Q: What does PET-MAD-S 1.6 (machine-learned potential) give for orthorhombic PbCd2S2Se [Cmc2_1]?
A: The V/N is 29 Å³ per atom.

Task: estimate the vdW-DF2 result for YSn2N3 [P-3m1].
Answer: V/N 16 Å³ per atom

Task: estimate the r2SCAN+D4+SOC result for monoclinic AgSbTe [C2/m].
Answer: V/N 28 Å³ per atom

Task: estimate the DFT-PBEsol result for orthorhombic barium molybdate [Cmcm].
Answer: V/N 19 Å³ per atom
As measured, BaMoO4 (I41/a) has a volume of 16.67 Å³/atom (298 K, diffraction).